First-principles data

We ran r2SCAN+U on K₂MnBr₂F₂ (#139) and found that its nearest-neighbour bond length d(Mn–F) is 2.20 angstrom, its nearest-neighbour bond length d(Mn–Br) is 2.65 angstrom and its nearest-neighbour bond length d(K–F) is 2.93 angstrom. We ran r2SCAN+rVV10 shifted to the HSE06 gap on C₁₁H₉N₅S (#2) and found that its refractive index at 589 nm in a direction 6° from the a axis is 1.58, its RI at 589 nm (vibration direction 39° from b) is 2.01 and its refractive index at 35° from [001] at a wavelength of 589 nm is 2.46. When ThCoC₂ (#38) is calculated with DFT (r2SCAN), the C–C nearest-neighbor distance is 1.41 angstrom, the nearest-neighbour bond length d(Co–C) is 1.96 angstrom and the nearest-neighbour bond length d(Th–C) is 2.74 angstrom. When Mn₅(AsO₄)₃Cl (#176) is calculated with r2SCAN+U, the mean atomic volume is 12.6 Å3/atom. As measured, it has a volume of 12.53 Å³/atom (296 K, diffraction). We ran r2SCAN+rVV10 on BaPdPtBi₂ (#11) and found that its number of 5p electrons per barium atom in filled states is 6.0, its DOS-weighted average of E − E_F over occupied Ba 5p states is -13.72 eV, its number of 4d electrons per palladium atom in filled states is 9.4, its DOS-weighted average of E − E_F over occupied Pd 4d states is -3.03 eV, its number of 5d electrons per platinum atom in filled states is 9.2 and its DOS-weighted average of E − E_F over occupied Pt 5d states is -3.08 eV. We ran r2SCAN+rVV10 on Sr2AuTe (Cmcm) and found that its electronic DOS at the Fermi energy is 0.43 per eV per atom. We ran DFT (r2SCAN) on antiperovskite Mn₃IrN and found that its ratio of absorption cross-section to particle volume for a small sphere suspended in water at wavelengths of 400 to 700 nm is 12 μm²/μm³ and its ratio of absorption cross-section to particle volume for a small sphere suspended in water at wavelengths of 700 to 1350 nm is 4.4 μm²/μm³. When Ti₈Sb (#139) is calculated with DFT (r2SCAN), the electronic DOS at the Fermi energy is 1.11 per eV per atom.